crystal	symmetry	case	theory	remark	result	measured
CoNi5	Amm2, #38	-	r2SCAN	-	lattice constant a 4.030 Å; lattice constant b 2.448 Å; lattice constant c 12.82 Å	-
Cu5Pt3	Cmmm, #65	-	r2SCAN	-	lattice constant a 7.233 Å; lattice constant b 7.578 Å; lattice constant c 3.802 Å	-
hexagonal Ga2S3	P61	Co substituting for Ga (site 1 of 2), 1 in 12	HSE06	-	lattice constant a 6.509 Å; lattice constant c 18.11 Å; mean distance from the doped site to its 4 nearest neighbours 2.334 Å; change in volume per atom -0.582 %	-
AgAu4Mg2Zn	P4/mmm, #123	-	r2SCAN	-	lattice constant a 4.402 Å; lattice constant c 6.984 Å	-
Ge4Ir	P3_121, #152	As-for-Ge substitution (As_Ge) (site 2 of 3), substituted fraction x = 1/24	r2SCAN	-	lattice constant a 6.242 Å; lattice constant c 7.796 Å; mean distance from the doped site to its 4 nearest neighbours 2.559 Å; change in volume per atom -0.024 %	-
Cu2CdSnSSe3	Cm	I substituting for Se (site 2 of 2), 1 in 12	r2SCAN	-	lattice constant a 8.212 Å; lattice constant b 8.225 Å; lattice constant c 7.055 Å; mean distance from the doped site to its 4 nearest neighbours 2.847 Å; change in volume per atom 2.554 %	-
BaSi2	P6/mmm, #191	Au-for-Si substitution (Au_Si), 4.17% Au doping	r2SCAN	doubtful: the cells may differ in a second way, such as a distortion that only some of them made, so their differences needn't come from the stated change	lattice constant a 4.126 Å; lattice constant c 5.152 Å; change in volume per atom 0.904 %	-
MnO7Si2Sr2	P-42_1m, #113	-	r2SCAN	-	lattice constant a 8.134 Å; lattice constant c 5.155 Å	a = 8.132, c = 5.159 Å (295 K, powder XRD)
Ni3Ti2	Cmcm, #63	-	r2SCAN	-	lattice constant a 13.25 Å; lattice constant b 4.432 Å; lattice constant c 4.295 Å; density 7.158 g/cm³; mean distance to the nearest neighbour 2.442 Å; shortest distance between two atoms 2.416 Å	-
Ti2WC2	R3m	Nb substituting for Ti (3-fold site), 1 in 14	r2SCAN	-	lattice constant a 3.043 Å; lattice constant c 21.79 Å; mean distance from the doped site to its 3 nearest neighbours 2.118 Å; change in volume per atom 0.475 %	-
B4GaP5	R3m, #160	-	r2SCAN	-	lattice constant a 3.322 Å; lattice constant c 41.42 Å	-
B4CaNb	-	(11-20) slab, ca. 8 Å thick	PBEsol	-	lattice constant a 5.362 Å; lattice constant b 7.412 Å; mean distance to the nearest neighbour 1.993 Å; height between the outermost atoms 7.162 Å	-
RuO2	P42/mnm	Cd substituting for Ru, 6.25% Cd	r2SCAN	-	lattice constant a 4.515 Å; lattice constant c 3.112 Å; mean distance from the doped site to its 6 nearest neighbours 2.173 Å; change in volume per atom 1.719 %	-
La2Rh4Ge3Si	P-4m2	-	r2SCAN	-	lattice constant a 4.269 Å; lattice constant c 10.08 Å	-
FePd6W	P4/mmm, #123	-	r2SCAN	-	lattice constant a 3.895 Å; lattice constant c 7.728 Å	-
zinc-blende MgSe	-	Cd-for-Mg substitution (Cd_Mg), substituted fraction x = 1/27	HSE06	-	lattice constant a 5.961 Å; mean distance from the doped site to its 4 nearest neighbours 2.650 Å; change in volume per atom 0.346 %	-